First-principles data

Within HSE06, ordered SrSe0.8Te0.2 in Immm, No. 71 (+3.6% uniaxial strain along [001]) is found to have a calculated band gap of 2.68 eV. Sc3TiN4 in Cmmm, No. 65 was studied in PBEsol, where its bulk resistivity at room temperature equals 13.2 μΩ·cm. LaYPt2 in Amm2, No. 38 was studied in HSE06, where its N(E) within ~0.2 eV of E_F equals 0.556 states/eV per atom, its mean Fermi speed equals 5.448 10⁵ m/s, its VRH shear modulus G equals 30.63 GPa, its Hill Young's modulus E_H equals 83.01 GPa, its VRH Poisson's ratio equals 0.355 and its polycrystalline longitudinal sound velocity equals 3.549 km s⁻¹. Within LDA, CuHf2Sb3 in P-4m2, No. 115 is found to have a cell volume per atom of 20.5 A^3/atom. Experimentally, it has a volume of 22.03 Å³/atom (diffraction). Within r2SCAN, B19 TiPd in Pmma, No. 51 (-1.2% biaxial strain in the (100) plane) is found to have a calculated band gap of 0.00 eV. InAlPSb in R3m, No. 160 was studied in PBEsol, where its lowest optical phonon frequency at Γ (imaginary shown as negative) equals 49.41 1/cm. Within RS-DDH, H in Pa-3, No. 205 (at 4 GPa) is found to have a calculated band gap of 12.53 eV. In the lab, H2 (solid, P63/mmc) at ambient pressure shows a band gap of 15.0 eV (solid molecular hydrogen). Within LMBJ, CaPtAs2O8 in C2/m, No. 12 (remark: doubtful) is found to have a harmonic average of the effective mass of holes over crystal directions of 3.342 m_e. Within MACE-MPA-0 (machine-learned potential), Ba2CdO3 in Immm, No. 71 is found to have a compression modulus of 71 GPa. Within rVV10, 1T-SnSe2 (+4.5% shear strain between [11-20] and [1-100]) is found to have an energy difference ΔE with respect to the unstrained lattice of 5.476 meV atom⁻¹ and a stress in shear of 1.443 GPa. Within DD-RSH-CAM, CaHfSiO5 in C2/c is found to have a calculated minimum direct band gap of 8.637 eV. Within HSE06, SrRu2Ge2 in I4/mmm, No. 139 is found to have a calculated band gap of 0.00 eV. ordered CdS0.25Se0.75 in Pm, No. 6 (-0.8% biaxial strain in the (001) plane) was studied in HSE06, where its lowest optical phonon frequency at Γ (imaginary shown as negative) equals 36.30 1/cm. Ba2ScTaO6 in I4/mmm, No. 139 (on the lattice of Ba2YTaO6) was studied in RS-DDH, where its calculated minimum direct band gap equals 5.011 eV. Experimentally, unstrained Ba2ScTaO6 (Fm-3m) has a band gap of 4.66 eV (powder, diffuse reflectance). Zr6Ti4MgAg in I4/mmm was studied in PBEsol, where its ΔH_f equals 0.00 eV per atom. Mg3RhGa2 in Immm, No. 71 (+2% uniaxial strain along [100]) was studied in HSEsol (remark: doubtful: it relaxed to a cell whose proportions differ from the given one's by over 8%; without LO-TO splitting), where its highest-frequency Γ mode without LO–TO splitting equals 298 1/cm. Hf3Te2 in I4/mmm was studied in optPBE-vdW, where its ΔH_f equals -0.58 eV per atom. Within HSE06, TiTaNi2Al4 in Pmm2, No. 25 (-3% uniaxial strain along [001], other dimensions held) is found to have a N(E) within ~0.2 eV of E_F of 0.344 states/eV per atom, an energy difference ΔE with respect to the unstrained lattice of 10.71 meV atom⁻¹ and a uniaxial stress (tension positive) of -8.459 GPa. Within PBEsol, Cd2Hg4STe5 in P3m1, No. 156 (+1% uniaxial strain along [1-100]) is found to have a calculated band gap of 0.00 eV. Within SevenNet-0 (machine-learned potential), Cu4In3AuSn4 in I-42m, No. 121 is found to have a cell volume per atom of 21.6 A^3/atom. Within r2SCAN, ordered W0.5Mo0.5O2 in Cmmm, No. 65 is found to have a cell volume per atom of 11.0 A^3/atom. B4P3Sb in P3m1 (+1% uniaxial strain along [1-100], other dimensions held) was studied in PET-OMat-S (machine-learned potential) (remark: without LO-TO splitting), where its highest-frequency Γ mode without LO–TO splitting equals 757 1/cm. Within MS2, HfMoS3Te in P3m1, No. 156 (remark: doubtful: the cells may be in different spin or electronic states, so their differences needn't come from the stated change) is found to have a N(E) within ~0.2 eV of E_F of 0.584 states/eV per atom. Rb2PbCl6 in P-3m1, No. 164 was studied in optB86b-vdW, where its ΔH_f equals -1.50 eV per atom. As measured, Rb2PbCl6 (Fm-3m) has a formation enthalpy of -1293 kJ/mol, or -1.489 eV/atom (single crystal, 298 K).